DFT results

We ran PBEsol on tetragonal Ga₂AlBi₃(100) surface in I4̄m2 (4.5 Å film) and found that its surface formation energy is 0.38 J m-2.
We ran HSE06@PBE on a (110) film of indium phosphide (about 8 Å thick, with As for the outermost P) and found that its conduction band minimum below the vacuum level is 3.56 eV.
We ran PBE+D3(BJ) on the (100) surface of β-Ga2O3 in C2/m (11.9 Å film) and found that its calculated Eg (direct) is 2.203 eV. When bulk Ga2O3 (β, monoclinic, C2/m) is measured, the smallest direct gap is 4.76 eV.
When a neutral P vacancy defect in rhombohedral In₂NP in R3m (28-atom cell) is calculated with LDA (remark: doubtful: the average over energy may be far from the value at the Fermi level itself, and can even change the other way), the density of states N(E) averaged over approximately EF ± 0.4 eV is 0.091 states/eV per atom.
We ran r2SCANh on a neutral S vacancy in rock-salt BaS in Fm-3m (32-atom cell) and found that its maximum site-projected spin moment is 0.020 μB.
We ran PBE0@PBE on a sheet of monoclinic In₂Ga₄SeS₅ in Cm (1 layer) (remark: doubtful) and found that its ionization potential is 6.88 eV.
We ran HSE06 on alpha-cesium fluorosulfite and found that its calculated Eg (direct) is 6.280 eV.
We ran LDA on rhombohedral ordered Ga₀.₈Al₀.₂P in R3m and found that its calculated band gap Eg is 1.39 eV.
When orthorhombic lanthanum tantalate(010) surface in Cmc2₁ (7.5 Å film) is calculated with PBE, the ionization potential is 6.33 eV.
We ran PBEsol on γ-molybdenum monocarbide(112̄0) surface (4.3 Å film) and found that its work function Φ is 4.29 eV. Experimentally, MoC (phase not stated) has a work function of 3.8 eV.
When triclinic In₈O₁₁N in P1 (middle pair) is calculated with LDA, the net μ_spin per cell is 2 μB and the maximum site-projected spin moment is 0.597 μB.
When diamond-cubic germanium(111) surface (10.0 Å film, hydrogen-capped) is calculated with HSEsol, the conduction band minimum below the vacuum level is 3.94 eV.
When the (110) surface of BeNi in Pm-3m (5.5 Å film) is calculated with PBEsol, the work function Φ is 5.15 eV.
We ran EAM (force field) on cubic MgZr₃(111) surface in Pm3̄m (10.2 Å film) and found that its surface formation energy is 1.31 J m-2.
We ran PET-OMat-S (machine-learned potential) on monoclinic Co₃Ni₂Si₁₀(001) surface in C2/m (8.0 Å film) and found that its surface formation energy is 1.62 J m-2.
When orthorhombic cesium strontium bromide(100) surface in Pnma (8.4 Å film) is calculated with PBEsol, the surface formation energy is 0.21 J m-2.
When a sheet of monoclinic ordered Hf₀.₅Zr₀.₅S₂ in P2/m (1 layer) is calculated with HSE06@PBE, the conduction band minimum below the vacuum level is 4.87 eV.
We ran PBE on Pb at the Mo position (next to 4 Mo and 4 Ta) in orthorhombic TaMo₅ in Cmmm (20% Pb) and found that its density of states N(E) averaged over approximately EF ± 0.4 eV is 0.887 states/eV per atom.
When trigonal gadolinium oxyselenide(101̄1) surface in P3̄m1 (9.0 Å film) is calculated with PBEsol, the calculated band gap Eg is 0.00 eV. When bulk Gd2O2Se (P-3m1) is measured, the band gap is 3.6 eV (powder).
When a (110) film of NiPd (about 8 Å thick ({100} on the underlying cubic axes), with Co for the outermost Ni) is calculated with PBE, the density of states N(E) averaged over approximately EF ± 0.2 eV is 1.622 states/eV per atom, the spin polarisation of the electronic states near the Fermi level is -79.95 % and the maximum site-projected spin moment is 2.098 μB.
When orthorhombic ordered Mg₀.₈Zn₀.₂O(001) surface in Immm (22.1 Å film) is calculated with MACE-MPA-0 (machine-learned potential), the surface formation energy is 1.97 J m-2.
We ran PBE+D3(BJ) on monoclinic TaSnS₂Se₂ in Pm and found that its formation enthalpy is -0.67 eV atom⁻¹.
When monoclinic ordered In₀.₂₅Ga₀.₇₅As₀.₂₅P₀.₂₅Sb₀.₅(010) surface in Cm (10.5 Å film) is calculated with r²SCAN (remark: doubtful: it includes the strain energy of another functional's geometry), the surface formation energy is 0.55 J m-2.
When rhombohedral ordered Cd₀.₅Hg₀.₅Te in R3m is calculated with PW91, the calculated E_gap (HOMO-LUMO) is 0.000 eV.